Simulation summary

HSE gives 2H-germanium a volume of 22.9 Å³ per atom. Experiment gives Ge (Fd-3m) a volume of 22.64 Å³/atom (298 K, diffraction).
MS2 predicts that MnAu2Sn (space group Fm-3m) (-1.5% uniaxial strain along [111]) has a volume of 18.0 Å³ per atom.
SCAN predicts that hexagonal yttrium germanide (YGe2) (space group P6/mmm) has a volume of 21.4 Å³ per atom.
PET-OMat-S (machine-learned potential) gives Ta8NiC4S8 (space group R-3m) (+1% biaxial strain in the (0001) plane) a volume of 15.5 Å³ per atom.
r²SCAN predicts that trigonal Hf3ZrSb2As2 (space group P3m1) has a volume of 21.8 Å³ per atom.
r²SCAN predicts that tetragonal palladium gallium fluoride (PdGa2F5) (space group P4/mmm) has a volume of 17.1 Å³ per atom.
vdW-DF predicts that NiAg3O6 (space group Cmmm) has a volume of 13.6 Å³ per atom.
GGA-PBEsol predicts that tetragonal tungsten germanide (W7Ge) (space group I4/mmm) has a volume of 15.5 Å³ per atom.
r²SCAN gives rhombohedral yttrium telluride (Y8Te3) (space group R-3m) (at 8 gigapascals) a volume of 28.2 Å³ per atom.
r²SCAN+rVV10 gives SnMo2Se4Te2 (space group P3m1) a volume of 24.7 Å³ per atom.
GGA-PBEsol gives orthorhombic La-Pd-Ag compound La2Pd2Ag (space group Cmmm) ((001) plane strained biaxially by -1%) a volume of 23.3 Å³ per atom.
GGA-PBEsol gives monoclinic Mn-Ni-Al compound Mn2Ni2Al7 (space group C2/m) a volume of 13.3 Å³ per atom.